Calculated properties

PET-MAD-S 1.6 (machine-learned potential) gives Sr5MgO6 (#12) a shear modulus (Hill average) of 57.46 GPa, a Young's modulus (Hill average) of 143.7 GPa, a Poisson's ratio (Hill average) of 0.250, a longitudinal speed of sound in a polycrystal of 5.958 km/s, a transverse speed of sound in a polycrystal of 3.438 km/s and an elastic Debye temperature of 452.0 K. PBEsol predicts that Ge7SSe5Te (#160) has a bulk modulus of 49 GPa. PET-OMAD-S (machine-learned potential) gives AgCuAl2Te4 (#121) a volume of 28 Å³ per atom. PBEsol gives La2RhTe (#166) a volume of 29 Å³ per atom. PET-OMat-S+D3(BJ) (machine-learned potential) predicts that Ag2HgGeTe4 (#121) (under biaxial strain of +1.5% in the (100) plane) has a lowest optical phonon at the zone centre (negative if imaginary) of 17.05 cm⁻¹. rVV10 predicts that SnSi7 (#115) (under biaxial strain of -0.5% in the (001) plane) has an energy relative to the unstrained cell of 0.537 meV/atom and a mean in-plane stress, positive in tension of -0.730 GPa. r²SCAN predicts that B20 NiSi (#198) (+2.4% [001] uniaxial strain, lateral dimensions fixed) has a computed band gap of 0.0 eV. Experimentally, unstrained NiSi (Pnma) has a band gap of 0 eV (a metal, no gap). HSE06 gives Ge7S3Se4 (#160) a mean electron effective mass of 0.25 electron masses.